r2SCAN run on Re3B4C (P-6m2, hexagonal) finished: computed bandgap energy = 0.00 eV
HSE06 run on InTe (R-3m) finished: computed bandgap energy = 1.00 eV; vs measured: InTe (tetragonal TlSe-type, I4/mcm): band gap = 0.4 eV (77 K, scanning tunnelling spectroscopy)